DFT results

Compound, Space group, System, Method, Remark, Result, experimental value
monoclinic AlSc6InN8, C2/m, -, SevenNet-0 (machine-learned potential), -, formation energy -1.6 eV/atom, -
L10 iron platinum, -, "+1.5% biaxial strain parallel to (001), zero out-of-plane strain", MEAM (force field), -, lowest optical phonon at the zone centre (negative if imaginary) 164.8 cm⁻¹, -
purple plague (AuAl2), Fm-3m, [111] axis strained uniaxially by +0.5%, GGA-PBEsol, -, "density of states within about 0.2 eV of the Fermi level 0.305 states/eV per atom; mean Fermi velocity 10.88 10⁵ m/s; energy relative to the unstrained cell 0.209 meV/atom; uniaxial stress, positive in tension 0.730 GPa", -
ZnSiN2, R3m, "-3% biaxial strain in the (0001) plane, other dimensions held", GGA-PBE, -, "energy relative to the unstrained cell 27.65 meV/atom; mean in-plane stress, positive in tension -14.36 GPa", -
monoclinic Co2PdNiGe4, Pm, [010] axis strained uniaxially by +2%, GGA-PBE, -, density of states within about 0.2 eV of the Fermi level 0.285 states/eV per atom, -
MnGa2GeO6, P-6m2, -, PET-OMat-S (machine-learned potential), -, elastic constant C11 203.6 GPa; elastic constant C12 222.7 GPa; elastic constant C13 56.15 GPa; elastic constant C33 120.2 GPa; elastic constant C44 45.99 GPa, -
rhombohedral ordered Sc0.5Ga0.5N, R-3m, lattice fixed to that of ScAlN2, GGA-PBEsol, -, static dielectric constant 36, -
tetragonal Na4SrSe2I2, P4/mmm, -, PET-OMat-S (machine-learned potential), -, bulk modulus 17 GPa, -
cubic ordered AlP0.5As0.5, P2_13, -, GGA-PBE, doubtful, mean electronic relative permittivity 13.78; long-wavelength refractive index (mean over directions) 3.711, -
AgScS2, R3m, -, PBE0, -, calculated smallest direct gap 3.757 eV, -
KLiNb2O6, C2, "+2.4% biaxial strain in the (001) plane, other dimensions held", r²SCAN, doubtful, mean electron effective mass 2.64 m_e, -
In4GaAl3N8, Cm, -, PET-OMat-S (machine-learned potential), -, bulk modulus 145 GPa, -
YSc2InN4, P4mm, -, MACE-MPA-0 (machine-learned potential), -, bulk modulus 169 GPa, -
hexagonal YZnSi, P-62m, -, PET-OMat-S (machine-learned potential), -, lowest optical phonon at the zone centre (negative if imaginary) 100.5 cm⁻¹, -
SnSi4C5, R3m, +1% biaxial strain in the (10-10) plane, PET-OMat-S (machine-learned potential), -, volume 12 Å³/atom, -
hexagonal SiCoGe, P-62m, -, GGA-PBEsol, -, formation energy 0.2 eV/atom, -
cubic La3Pt3Sb4, I-43d, -, PET-MAD-S 1.6 (machine-learned potential), -, longitudinal speed of sound in a polycrystal 3.352 km/s; transverse speed of sound in a polycrystal 1.780 km/s; elastic Debye temperature 202.1 K, -
orthorhombic NiAuSi2, Pmn2_1, -, GGA-PBE, -, density 8.569 g/cm³; mean distance to the nearest neighbour 2.348 Å; lattice constant a 3.542 Å; lattice constant b 5.874 Å; lattice constant c 5.808 Å; mean distance from the Ni site to its 10 nearest neighbours 2.701 Å, -
W2S3Te, P-3m1, P3m1 order with 5% unlike pairs, PET-MAD-S 1.6+D3(BJ) (machine-learned potential), -, volume 20 Å³/atom, -
monoclinic hafnium diselenide, P2_1/c, -, PBE+D3(BJ), -, calculated smallest direct gap 0.843 eV, "HfSe2 (1T, P-3m1): smallest direct gap 2.02 eV (reflectivity)"
cubic CuIn, Pm-3m, -, revTPSS, doubtful: it includes the strain energy of another functional's geometry, formation energy 0.1 eV/atom, -
SrCaTi2O6, I-42m, -, HSE, -, calculated smallest direct gap 3.681 eV, -
orthorhombic K2FeNiF6, Pbam, -, PBE+U, -, largest spin moment on one atom 3.760 μB, -
orthorhombic TaNb4CN4, Amm2, at a pressure of 12 GPa, r²SCAN, -, calculated band gap 0.0 eV, -
monoclinic In4Ga2Sb3As3, Cm, -, PET-OMAD-S (machine-learned potential), -, bulk modulus 49 GPa, -
HScO2, Pa-3, on the lattice of HInO2, GGA-PBE, doubtful, mean electron effective mass 1.18 m_e, -
trigonal MnFe2, P-3m1, "biaxial ε∥ = -4.5%, (0001) plane", GGA-PBE, doubtful: the cell isn't fully relaxed; without LO-TO splitting, highest zone-center phonon frequency 288 cm-1, -
orthorhombic HfZr2SnO8, Pmm2, -, GGA-PBE, doubtful: it includes the strain energy of another functional's geometry, formation energy -2.9 eV/atom, -
rhombohedral Cd2AlNbS6, R3, -, GGA-PBE, doubtful, hole mass (harmonic mean over directions) 0.410 m_e, -
WMo3Si8, C2/m, +1.6% biaxial strain in the (001) plane, SevenNet-l3i5 (machine-learned potential), -, "energy relative to the unstrained cell 6.368 meV/atom; mean in-plane stress, positive in tension 4.567 GPa", -
trigonal ordered WS1.75Se0.25, P3m1, -, optB88-vdW, -, hole mass (harmonic mean over directions) 0.912 m_e, -
Ge2HfTiO6, P4/mmm, on the lattice of Sn2HfTiO6, DFT-LDA, -, calculated band gap 1.1 eV, -